Task: estimate the r²SCAN result for the (100) δ′-Ti$_{2}$N surface (6.2 Å thick layer).
Answer: surface energy 1.99 J m⁻²

Q: What does r²SCAN give for a neutral Si vacancy (site 5 of 7) in SnSi7C8 (Cm) (32-atom cell)?
A: The average outward relaxation of the first-neighbor shell around the defect is 0.273 Å and the largest displacement of a host atom is 0.337 Å.

Task: estimate the LDA result for CdZnSSe (P3m1).
Answer: computed largest gap near E$_{F}$ 1.083 eV and computed highest occupied to lowest unoccupied eigenvalue gap 1.083 eV
In the lab, Cd0.5Zn0.5S0.5Se0.5 (wurtzite, P63mc) shows a band gap of 2.43 eV (film, 300 K, optical transmission).

Q: What does GGA-PBE give for Ba2ZrTiO6 (Pmm2)?
A: The average volume per atom is 14.4 Å3/atom.